Calculated properties

Formula	Space group	System	Method	Remark	Result	experiment
Ca2Pd2Ag	Immm	(100) surface, 6.7 Å film	PBEsol	-	density of states within about 0.2 eV of the Fermi level 0.491 states/eV per atom	-
AgCuAu2Sn2	Cmme	(110) surface, 5.3 Å film	HSE06	-	computed band gap 0.00 eV	-
SnCu₃Pt₄	I4/mmm, #139	neutral Cu vacancy (next to 4 Cu and 8 Pt), 32-atom cell, chemical potentials of the pure elements	PBEsol	-	defect formation energy 1.42 eV	-
Zn₃AuNi₄	Pmma, #51	neutral Au-on-Zn antisite (site 2 of 3), 32-atom cell, chemical potentials of the pure elements	HSE06	doubtful: it includes the strain energy of another functional's geometry	defect formation energy 0.86 eV	-
FeBi2F8	C2/m	neutral Bi interstitial, 33-atom cell, from the pure elements	HSE06	doubtful: it includes the strain energy of another functional's geometry	defect formation energy 3.96 eV	-
La2MoO6	P21/c	-	PBEsol0	-	computed widest gap near the Fermi level 4.617 eV; computed gap between filled and empty levels 4.617 eV	La2MoO6 (I-42m): band gap = 3.65 eV (powder, absorption edge from reflection spectrum)
RhTeCl	-	neutral Rh vacancy in a sheet, 36-atom cell, from the pure elements	r2SCAN+rVV10	doubtful: it includes the strain energy of another functional's geometry	defect formation energy 1.96 eV	-
tetragonal MoSrO₄	-	H-on-O substitution, 12.5% H doping	HSE06	-	lattice constant c 11.99 Å; mean distance from the doped site to its nearest neighbour 1.743 Å; change in volume per atom 0.120 %	-
ReO3	P6/mmm	(10-10) surface, 9.3 Å film	r2SCAN	-	mean distance to the nearest neighbour 1.958 Å; distance between the film's outermost nuclei 8.303 Å; shortest distance between two atoms 1.861 Å	-
Zr3Ru2Si4	C2/m	-	mBEEF	doubtful: it includes the strain energy of another functional's geometry	energy of formation -0.82 eV/atom	-
Mo2S2SeTe	-	As substituting for S (site 2 of 2) in a sheet, 8.33% As	r2SCAN	-	height between the outermost atoms 3.641 Å; mean distance from the doped site to its 3 nearest neighbours 2.514 Å; change in area per atom 1.048 %	-
Al₂Cu₂Ag (100) surface	P4/mbm, #127	film 10.7 angstroms in thickness	HSE06	doubtful: it includes the strain energy of another functional's geometry	surface energy 1.03 J/m2	-
ordered Ga₀.₇₅Al₀.₂₅P	I2₁2₁2₁, #24	-	TASK	-	computed widest gap near the Fermi level 2.366 eV; computed gap between filled and empty levels 2.366 eV	-
MnTiSb (001) surface	Pnma, #62	film 11.7 angstroms in thickness	BLYP	doubtful	work function 3.60 eV	-
LuNaO₂ (101̄0) surface	R3̄m, #166	film 3.8 angstroms in thickness	HSE06	-	computed smallest direct gap 1.729 eV	-
NiCo₅Ir	I4mm, #107	In-on-Ir substitution, 1 out of 5	MACE-MPA-0 (machine-learned potential)	-	substitution energy 0.13 eV	-
AlGaP2Te4Se4	P1	-	evGW@r2SCAN	-	computed band gap 1.90 eV	-
CoAgRb₂Cl₆	P3̄m1, #164	-	PBEsol+U	-	computed smallest direct gap 1.274 eV	-
CaLa2Ag5Au	Amm2	-	vdW-DF2	doubtful: it includes the strain energy of another functional's geometry	energy of mixing from CaLa2Ag6 and CaLa2Au6 in the P6/mmm structure -13.20 meV/atom	-
Li2Ba2ZrS5	C2/m	(010) surface, 4.0 Å film	r2SCAN	-	ionization energy 5.52 eV	-
VZr₄Hf₃N₈	R3̄m, #166	neutral Zr vacancy (site 2 of 2), 32-atom supercell	HSE12	-	net spin moment of the cell 5.388 μB; largest spin moment on one atom 2.135 μB	-
Sn₂Au₃Pd₂ (100) surface	C2/m, #12	film 13.8 angstroms in thickness	r2SCAN+SOC	-	work function 4.53 eV	-
MgScIr4Ga2	P4/mmm	neutral Ir-on-Ga antisite (site 1 of 2), 32-atom cell	PBEsol	-	density of states within about 0.4 eV of the Fermi level 0.381 states/eV per atom	-
NiPdSb	F4̄3m, #216	-	MACE-MPA-0 (machine-learned potential)	-	volume 17.7 Å³/atom	-